Calculated properties

compound & symmetry & case & method & remark & result & measured \\
\hline
gas-phase ion-pair process e⁻ + SeCl(NH2) → SeCl⁺ + NH2⁻ + e⁻ & - & - & ωB97M-V//ωB97X-D3(BJ) & not checked against measurements & thermochemical threshold Eth(0 K) 11.24 eV & - \\
CH3CH2CH* on Mo(321) & - & - & rev-vdW-DF2 & this method missed its lab check & reaction energy of formation from gaseous CH4 and gaseous H2 1.36 eV & - \\
α-alumina & R-3c & Zn_Al center, charge-state-specific ground-state geometry & HSE & the supercell may bias an open shell's anisotropy; not checked against measurements & min eig(Pij), elastic dipole tensor, q = +1, EF − E_VBM = 0 (positive for expansion) 4.8 eV; middle eigenvalue of the elastic dipole tensor, charge state +1, EF at the valence band maximum (positive for lattice expansion) 4.8 eV; largest elastic dipole eigenvalue at charge +1, Fermi energy at the valence-band maximum (positive if the lattice expands) 11.9 eV & - \\
amorphous Si3N4 surface with 4.3 NH2 nm⁻² and 4.3 NH nm⁻² & - & bis(2,4-dimethylpentadienyl)ruthenium adsorbed on a full inhibitor layer of acetylacetone (enol) (bound by Hacac + NH2* → C5H7O2* + NH3; 3.4 per nm²), less one molecule per cell,, 1.16 nm² supercell & transition-state theory on rev-vdW-DF2//r2SCAN+rVV10 & not checked against measurements; one patch of a glass that a learned potential made; the slab has a lower form; with estimated vibrations & activation energy for molecular desorption from the Arrhenius equation at 250 °C 0.69 eV; 150 °C rate constant for desorption as the intact molecule, as log10(k/s⁻¹) 10.7; 250 °C rate constant for desorption as the intact molecule, as log10(k/s⁻¹) 12.3 & - \\
HF-induced Si–C bond rupture in Si(OH)3-CH2SiH3 (a molecular model of SiC or SiCO) in aqueous media & - & microsolvated by 4 additional H2O, c(etchant) = 1 mol/L, dissociative path & r2SCAN-D4/SMD//B3LYP-D4 & this method missed its lab check; the change with temperature is unreliable & log10(k_Eyring/s⁻¹) per bond at 80 °C with 1 mol/L etchant -9.5 & - \\
Au/1T-SnS2 monolayer with one upper-face S monovacancy (one Au atom, no substrate) & - & - & r2SCAN+rVV10 & not checked against measurements & through-sheet diffusion barrier from above, starting at the landing site 1.58 eV; activation energy for passing through the sheet from below, starting from the landing site 1.24 eV & - \\
bare (100) face of Al & - & recoil ejection of Al from the surface, outermost Al atom (8 Al–Al bonds to the surface) given a recoil energy of 4.473 eV along the outward normal, 1.27 nm² cell, 0 K, single trajectory & r2SCAN molecular dynamics & - & F_restoring on Al at t = 83.69 fs 0.86 eV/Å; F_restoring on Al at t = 105.64 fs 0.59 eV/Å & - \\
clean TiN(100) surface & - & reaction GaMe3 → GaMe2* + Me* (GaMe3 = trimethylgallium), 1.16 nm² supercell & optB88-vdW//r2SCAN+rVV10 & r2SCAN+rVV10 missed its lab check on barriers; the saddle may be that of another motion & surface reaction barrier starting from the adsorbed state 1.26 eV; ETS relative to the separated reactants -0.06 eV & - \\
amorphous multicomponent oxide with In, Ga and Zn cations in a mole ratio of 5:1:6 & - & Zn atom (bonded to 4 O; to 5 O without the defect; 2.61 Å from the defect) at an O vacancy (charge 0; the missing O was bonded to 2 In and 2 Zn; nearest metals In at 1.4 Å, Zn at 2.2 Å, Zn at 2.6 Å, Zn at 2.6 Å and In at 2.7 Å) & r²SCAN & such values missed their lab check; a learned potential made the glass & zinc-67 quadrupolar coupling C_Q 35.6 MHz; asymmetry ηQ of the quadrupole coupling tensor 0.28 & - \\
RhO2 & P42/mnm & - & optB88-vdW//rev-vdW-DF2 & not checked against measurements; open d shells are described poorly without a U & heat of formation -1.02 eV atom⁻¹ & formation enthalpy -244.9 kJ/mol, or -0.8462 eV/atom (powder, 298.15 K, solid-state EMF cell) \\
aqueous cleavage of the Si-O bond of Si(OH)-O at a corner of the prism Si6O9, on the edge between its two triangles, whose other corners bear H (a cluster model of SiO2) by water (helped by H3PO4) & - & plus 3 explicit H2O, etchant conc. 1 M, proceeding associatively & ωB97M-V/SMD//B3LYP-D4 & this method missed its lab check & relative Gibbs energy of the pre-reactive complex (25 °C, separated reactants as zero) 19.9 kJ/mol; G(TS1) − G(separated reactants) for Si–O formation at 25 °C 58.6 kJ/mol; G(first intermediate, adduct) − G(separated reactants) at 25 °C 47.1 kJ/mol; Gibbs free energy of TS2 (2 H transfers) relative to the separated reactants at 25 °C 74.4 kJ/mol; G(INT2, adduct) − G(separated reactants) at 25 °C 74.0 kJ/mol; ΔG(separated reactants → TS3, 25 °C) for Si–O cleavage coupled with 3 H transfers 102.6 kJ/mol & - \\
Ca-Ti co-doped wurtzite GaN with 8.33% Ca and 8.33% Ti on the cation sites & - & (0001) layer biaxially strained by +2%, one quasi-random Ga40Ca4Ti4N48 structure, one polar domain & r²SCAN & not checked against measurements & piezoelectric stress coefficient e33 1.40 C m⁻²; piezoelectric stress coefficient e31 -0.13 C m⁻²; piezoelectric stress coefficient e15 -0.15 C m⁻²; effective piezoelectric stress coefficient e31,f of a clamped film -0.62 C m⁻² & - \\
diamond cubic silicon & - & O_i-Pt_Si associate, charge +1, Cs symmetry, local vibrational mode: the highest of 2, an asymmetric Si-O-Si stretch & HSE06 at r2SCAN's lattice & - & harmonic mode frequency ω (64-site supercell, Brillouin zone sampled at one point) 1130 cm-1 & - \\
Al3Sc & Pm-3m & free-standing 3.07 nm thick (111) film, 13 atomic layers, with 3.5 H atoms/nm² adsorbed in an ordered layer on the top face & RPBE on rescaled r2SCAN geometries & not checked against measurements & energy of adsorption per hydrogen atom from 1/2 H2, negative when bound, neglecting zero-point vibrations -0.23 eV & - \\
single Cs atom on suspended single-layer 1H-WSe2 with one V_Se in the top face & - & at its adsorption site for approach from above & r2SCAN+rVV10 & - & Bader charge of Cs 0.85 e; Hirshfeld spin moment of Cs 0.01 μ_B; total magnetization 1 μ_B; shortest Cs-Se distance 3.71 angstrom; shortest Cs-W distance 4.08 angstrom & - \\
ferroelectric orthorhombic zirconia & - & Cl_i center & r²SCAN & the guest may have taken a host atom's site; this charge state isn't settled & closest chlorine–zirconium distance, charge state +2 2.40 angstrom & - \\
H interstitial in amorphous In-Zn-O (In:Zn = 1:5) & - & model 4 (150 atoms/cell), Fermi level at EC, reservoir ½H2 & HISS & a learned potential made the glass; the activation energy is too high, to judge by measurements & E_form,min + E_mig (long-range), charge +1 0.28 eV & - \\
hexagonal La2O3 & P-3m1 & C on O's site, charge -1, spin 1/2, on the O site with 6 La at a mean 2.73 Å, about D3d symmetry, nucleus: La with 6 O at 2.39 to 2.78 Å and 1 C at 2.73 Å, 2.73 Å from the atom with the most spin, mean of 6 alike & DD-PBE0 on HSE06 geometries & the isotropic part lacks core polarization & isotropic hyperfine constant a_iso of ¹³⁹La 43.7 MHz; anisotropic ¹³⁹La hyperfine coupling constant b (A∥ = a + 2b) 14.8 MHz & - \\
gas-phase ion-pair dissociation e⁻ + C2F5Cl → CF2ClCF2⁺ + F⁻ + e⁻ & - & parent molecule: chloropentafluoroethane & PBE0-D3(BJ)//ωB97X-D3(BJ) & not checked against measurements & thermochemical threshold Eth(0 K) 10.85 eV & - \\
gas-phase reaction Ti(NEtMe)4 + H2 → TiH(NEtMe)3 + HNEtMe & - & - & PBE0-D3(BJ) & not checked against measurements & apparent enthalpy barrier of the single step at 298 K, relative to infinitely separated reactants 105.4 kJ/mol; entropy of the transition state relative to the separated reactants at 298 K and 1 bar, single step -143 J/(mol K) & - \\
post-reaction complex for the gas-phase ligand metathesis ZrCl4 + AlI3 → ZrCl3I + AlClI2 & - & spin multiplicity 1 & ωB97X-D3(BJ) & - & d(Al–Cl) for the bond formed by the reaction 2.18 angstrom; Al-Cl Mayer bond order (bond formed by the reaction) 0.86 & - \\
Al2SiO5 in the amorphous state & - & one triplet O2 molecule, lowest-energy site in one cell, centered 2.38 Å from the nearest atom of the pristine glass, shortest contact O–Al 2.54 Å & rev-vdW-DF2 on r2SCAN+rVV10 geometries & not checked against measurements; a learned potential made the glass; bonds of the glass change; the search can miss sites where the gas takes an electron or reacts; counted from a lower form of the glass & insertion energy (from the gas phase, negative when bound) 0.39 eV & - \\
am-InGaZnO4 with a surface OH concentration of 6.9 per nm² & - & In atom (bonded to 2 O of the surface) of intact adsorbed InCp, areal coverage of 0.86 per square nanometer & PBEsol ΔSCF on r2SCAN+rVV10 geometries & its lab check passed, but had no case like this; one small patch, and a learned potential made the glass; the surface is metastable, as it has a lower form; partly dissociated, with a bond stretched by over 18%; its calibration, in a metal, may not carry over & In 3d5/2 binding energy (referenced to the vacuum level of the adsorbate-free surface, calibrated to one measured line) 449.46 eV & - \\
hydrolytic Si–O bond scission by water alone in aqueous Si(OH)3-OAl(OH)2(H2O) (a molecular model of aluminum silicate) & - & 3 additional explicit water molecules, pure water, associative pathway, not the lowest one found & ωB97M-V/SMD//B3LYP-D4 & this method missed its lab check; the metal has fewer neighbors than in many solids, so may react far more easily than its film; the metal may hold too few waters; forms with a further bridge, which can be much lower, were left out & Δ‡G at 25 °C (greatest increase from the reactants or any preceding local minimum) 85.9 kJ/mol & - \\